Computed values

Rb2PdBr4 (space group P4/mmm), on the lattice of K2PdBr4 by PBEsol (remark: without LO-TO splitting) -> highest-frequency Γ mode without LO–TO splitting 258 cm-1
1T-vanadium(IV) telluride by PBE+D3(BJ) -> ΔE_f -0.29 eV per atom
Ba2PCl (space group #166) by PBE -> V/N 36.8 Å³ per atom [observed: volume = 35.15 Å³/atom (diffraction)]
rock-salt columbium carbide (space group #225) by PBE -> total DOS at the Fermi energy 0.376 states/eV per atom, average band velocity magnitude at E_F 8.018 10⁵ m/s
CoDySi (space group #62) by PBE -> net spin moment 1.61 Bohr magnetons per atom
WNbTe4, ultrathin sheet, strained +3% along both in-plane axes by PBE -> min. optical phonon freq. at Γ (imag. as negative) 65.94 cm-1
PdTe2 (space group P-3m1), +2% biaxial strain in the (0001) plane by MACE-MPA-0 (machine-learned potential) (remark: without LO-TO splitting) -> highest-frequency Γ mode without LO–TO splitting 148 cm-1
ordered NbSe0.5Te1.5, ultrathin sheet, uniaxial Δa/a_0 = +1.6% at fixed transverse dimensions, with a the shortest lattice vector by r²SCAN -> computed band gap 0.00 eV
LaScO3 (space group P3m1) by PBEsol -> ΔE_f -3.44 eV per atom
ZnCd2Te3 (space group #156), P3m1 ordering, 33% unlike pairs by PBE -> computed direct band gap 0.578 eV
ZrTa6C7 (space group R-3m) by PBEsol -> ΔE_f -0.73 eV per atom
ordered In0.75Ga0.25Sb (space group #215) by revPBE+D3 (remark: doubtful) -> Vickers hardness H_V from an empirical formula 2.226 GPa, longitudinal sound velocity v_l (polycrystalline) 3.443 km s⁻¹, polycrystalline transverse sound velocity 1.645 km s⁻¹, Θ_D (elastic) 169.5 K
frankdicksonite (barium difluoride) by PBE+D3 (remark: without LO-TO splitting) -> highest-frequency Γ mode without LO–TO splitting 242 cm-1 [observed: highest zone-centre phonon = 240.9 cm⁻¹ (fluorite, single crystal, 300 K, Raman spectroscopy)]
indium(II) telluride (InTe) (space group #187) by PBE+D3(BJ) -> relative energy vs. the C2/m polymorph 3.27 meV per atom
ordered In0.25Sc0.75N (space group #25) by r²SCAN -> a 3.727 angstrom, cell length b 4.552 angstrom, c-axis length 6.468 angstrom, ρ 4.626 g/cm3, mean distance to the closest neighbouring atom 2.139 angstrom, shortest Sc–neighbor distance in the first coordination shell 2.097 angstrom
Co2Fe3 (space group #69), (001) in-plane biaxial strain of +0.75% by PBEsol -> density of states N(E) averaged over approximately E_F ± 0.2 eV 1.173 states/eV per atom, spin polarisation near the Fermi level -38.22 %, largest local magnetic moment (spin contribution) 2.415 μB, strain energy E_s 1.201 meV per atom, ⟨σ_∥⟩ (tension positive) 2.564 GPa
ordered NiSi0.25Ge0.75 (space group #31) by PBEsol -> density of states N(E) averaged over approximately E_F ± 0.4 eV 0.285 states/eV per atom
ordered Zr0.5Ti0.5Si (space group #47) by optB88-vdW -> density of states N(E) averaged over approximately E_F ± 0.2 eV 0.544 states/eV per atom, average band velocity magnitude at E_F 4.001 10⁵ m/s
PbGePAs (space group #160) by LDA (remark: doubtful: the gap is so narrow that the bands may be inverted) -> m_e* 0.32 m_0
β-Sn (space group I41/amd), +1.5% biaxial strain in the (001) plane by TPSS -> density of states N(E) averaged over approximately E_F ± 0.2 eV 0.491 states/eV per atom, average band velocity magnitude at E_F 12.69 10⁵ m/s, strain energy E_s 3.970 meV per atom, ⟨σ_∥⟩ (tension positive) 1.449 GPa
defect chalcopyrite zinc gallium sulfide (space group #82) by r²SCAN+D3(BJ) -> a 5.269 angstrom, c-axis length 10.33 angstrom, ρ 3.857 g/cm3, mean distance to the closest neighbouring atom 2.285 angstrom, min. NN distance for Ga 2.277 angstrom [observed: a = 5.274, c = 10.44 Å (defect chalcopyrite, 298 K, structure uncertain), density = 3.8 g/cm³ (defect chalcopyrite, structure uncertain)]
ordered Hg0.5Zn0.5S0.5Se0.5 (space group #156) by PET-MAD-S 1.6 (machine-learned potential) -> V/N 24.4 Å³ per atom
AlGa2LuS6 (space group #146) by optB88-vdW -> computed band gap 1.01 eV
ordered W0.5Mo0.5S1.75Se0.25 (space group #6) by PBE+D3(BJ) -> V/N 17.7 Å³ per atom
In4Sb2STe8 (space group #12) by rVV10 -> V/N 32.2 Å³ per atom
Al2PAs (space group R3m) by GFN1-xTB (tight binding) -> V/N 21.4 Å³ per atom
β-Ga2O3 (space group C2/m), +3% biaxial strain in the (001) plane by PBEsol -> distance from Ga to its farthest first-shell neighbor 2.117 angstrom, strain perpendicular to the (001) plane -1.729 %
Ti2NP (space group R-3m) by PET-OMat-S (machine-learned potential) -> modulus of rigidity (Hill average) 103.3 GPa, Young's modulus (Voigt–Reuss–Hill average) 262.7 GPa, C11 304.2 GPa, C12 110.5 GPa, C13 145.7 GPa, C33 313.4 GPa
BiInAg4 (space group #187), pressure: 8 GPa by PBE -> a 4.815 angstrom, c-axis length 5.863 angstrom, ρ 10.65 g/cm3, mean distance to the closest neighbouring atom 2.794 angstrom
TiMoN2 (space group #123) by PET-OMAD-S (machine-learned potential) (remark: without LO-TO splitting) -> highest-frequency Γ mode without LO–TO splitting 563 cm-1
SnSi11 (space group #21), (001) in-plane biaxial strain of +1.6% by r²SCAN -> computed band gap 0.00 eV
ordered SrHf0.5Ti0.5O3 (space group #123), uniaxial [100] strain of -0.5% by PET-OMat-S (machine-learned potential) -> strain energy E_s 0.241 meV per atom, uniaxial stress (tension positive) -1.202 GPa